Computed values

| formula | symmetry | system | method | magnetic moment [μB/atom] | lab value |
|---|---|---|---|---|---|
| Mo3VS7Se | P3m1, no. 156 | -1.5% biaxial strain in the (0001) plane | LDA | 0.0 | - |
| HfFe2 | Fd-3m, no. 227 | - | GGA-PBEsol | 1.0 | net moment 1.12 μB/atom (at 4.2 K) |
| Ca2Co2In | C2 | - | GGA-PBE | 0.0 | - |
| NdCrO3 | Pm-3m, no. 221 | - | GGA-PBEsol | 0.0 | - |
| BaSr2V6O15 | C2, no. 5 | - | PBE+U | 0.0 | - |
| CrOCl | - | two-dimensional (2D) nanosheet | LDA | 1.0 | - |
| Pt2NiCu3 | P-3m1, no. 164 | +2% biaxial strain in the (0001) plane | r²SCAN | 0.2 | - |
| CuCo2Ni | P3m1, no. 156 | - | GGA-PBEsol | 1.0 | - |